{"compound": "YSc₂N₃", "space_group": "P4/mmm, no. 123", "method": "PET-MAD-S 1.6 (machine-learned potential)", "bulk modulus [GPa]": 168}
{"compound": "β-manganese pyrovanadate", "system": "[010] axis strained uniaxially by +2.4%", "expt.": "unstrained Mn2V2O7 (alpha, triclinic, P-1): ordered moment = 5.19 μB (single crystal, for Mn, 4 K, single-crystal neutron diffraction refinement)", "method": "SCAN", "maximum local spin moment [Bohr magnetons]": 4.353}
{"compound": "SrAg₄SbBi", "space_group": "R3m, no. 160", "method": "SevenNet-0 (machine-learned potential)", "remark": "without LO-TO splitting", "highest-frequency Γ mode without LO–TO splitting [cm-1]": 120}
{"compound": "ordered Ge₀.₀₆₂₅Si₀.₉₃₇₅", "space_group": "Amm2, no. 38", "system": "-2.4% (010) biaxial strain, out-of-plane dimension fixed", "method": "rSCAN", "computed E_g [eV]": 0.4}
{"compound": "geikielite (MgTiO3)", "space_group": "R-3", "system": "-2% uniaxial strain along [11-20]", "method": "DFT-PBEsol", "avg. transverse strain ε_T [%]": 0.629}
{"compound": "MgCdZn2S4", "space_group": "P3m1", "system": "+0.75% uniaxial strain along [11-20]", "method": "PBE+D3(BJ)", "volume [Å³/atom]": 22}
{"compound": "TiSnS₄", "space_group": "P3m1, no. 156", "system": "1.5 GPa", "method": "PBE+D3(BJ)", "volume [Å³/atom]": 20}
{"compound": "TiMoVN₃", "space_group": "Imm2, no. 44", "method": "DFT (LDA)", "volume [Å³/atom]": 9}
{"compound": "CsCl-type RbI", "space_group": "Pm-3m", "system": "at 1 GPa", "expt.": "RbI (NaCl structure, Fm-3m) at ambient pressure: static permittivity = 5 (350 K)", "method": "DFT-PBE", "static dielectric constant κ": 8}
{"compound": "titanium dioxide (TiO₂)", "space_group": "P6₂22, no. 180", "expt.": "TiO2 (anatase, I41/amd): hole mass = 0.8 m_e (298 K)", "method": "SCAN", "remark": "doubtful", "m_h* (harmonic average over directions) [m_0]": 1.755}
{"compound": "ordered Sn₀.₅Ge₀.₅O", "space_group": "Aem2, no. 39", "method": "GLLB-SC", "m_h* (harmonic average over directions) [m_0]": 1.145}
{"compound": "L12 Ni₃Ge", "system": "4 GPa", "method": "SCAN", "mean Fermi velocity ⟨v_F⟩ [10⁵ m/s]": 1.703}
{"compound": "AuCu₉Ga₂", "space_group": "P3m1, no. 156", "system": "ε_biax = +1.6% in the (0001) plane", "method": "DFT-PBE", "E(ε) − E(0) [meV per atom]": 3.366, "mean biaxial stress (tension positive) [GPa]": 2.533}
{"compound": "Hg2ZnS2Se", "space_group": "Imm2", "method": "vdW-DF-cx", "volume [Å³/atom]": 25}
{"compound": "ordered Ga₀.₂₅Al₀.₇₅Sb", "space_group": "I4̄2m, no. 121", "method": "DFT (LDA)", "density [g/cm3]": 4.635, "mean distance to the closest neighbouring atom [Å]": 2.640, "a-axis length [Å]": 6.114, "c-axis lattice parameter [Å]": 24.45}
{"compound": "ordered AlP₀.₅Sb₀.₅", "space_group": "P3m1, no. 156", "system": "[112̄0] axis strained uniaxially by -0.5%", "method": "HSE06@PBE", "computed E_g [eV]": 0.9}
{"compound": "ScTaSbP", "space_group": "P6̄m2, no. 187", "method": "DFT-PBEsol", "electronic density of states near the Fermi level (within about 0.2 eV) [states/eV per atom]": 0.392}
{"compound": "AlB₅N₃P₃", "space_group": "Cm, no. 8", "system": "ε_biax = -0.8% in the (001) plane", "method": "PBE+D3(BJ)", "computed E_g [eV]": 0.3}
{"compound": "FeTeSe", "space_group": "Pmn2₁, no. 31", "system": "[010] axis strained uniaxially by +0.75%", "method": "DFT-PBE", "lowest ω_opt(Γ) (< 0 if imaginary) [cm-1]": 121.2}
{"compound": "Si9Ge3N16", "space_group": "P1", "method": "GFN1-xTB (tight binding)", "electron band mass [m_0]": 0.91}
{"compound": "VMn₂Hf", "space_group": "Fm3̄m, no. 225", "method": "DFT-r2SCAN", "remark": "doubtful", "net magnetization [Bohr magnetons per atom]": 0.7}
{"compound": "HfCr2N3", "space_group": "I4/mmm", "method": "DFT-PBE", "density [g/cm3]": 8.824, "mean distance to the closest neighbouring atom [Å]": 2.065, "a-axis length [Å]": 3.088, "c-axis lattice parameter [Å]": 12.80, "average nearest-neighbor distance at the 6-coordinate Cr site [Å]": 2.154}
{"compound": "tetragonal lanthanum oxyfluoride", "space_group": "P4/nmm, no. 129", "expt.": "LaOF (R-3m): formation enthalpy = -1211 kJ/mol, or -4.184 eV/atom (powder, 298 K, oxide melt drop solution calorimetry)", "method": "SevenNet-0 (machine-learned potential)", "ΔH_f [eV per atom]": -3.8}
{"compound": "Zn₂AsBr", "space_group": "R3m, no. 160", "method": "DFT-r2SCAN", "volume [Å³/atom]": 26}